First-principles data

crystal  symmetry  case  functional  theoretical min. direct gap [eV]  observed
wurtzite ZnO  -  (10-10) surface plane, 14.2 Å film  PBE0@PBE  3.138  bulk ZnO (P63mc): band gap 3.37 eV (powder, 10 K, photoluminescence)
beta-PbO  Pbcm  -  PBE+D3(BJ)  2.189  PbO (P4/nmm): smallest direct gap 2.84 eV (300 K, optical absorption)
In2PSb  R3m  (11-20) surface, 8.7 Å film  GGA-PBEsol  0.912  -
ordered Hf₀.₅Ti₀.₅O₂  P2₁/m  -  SCAN  3.858  -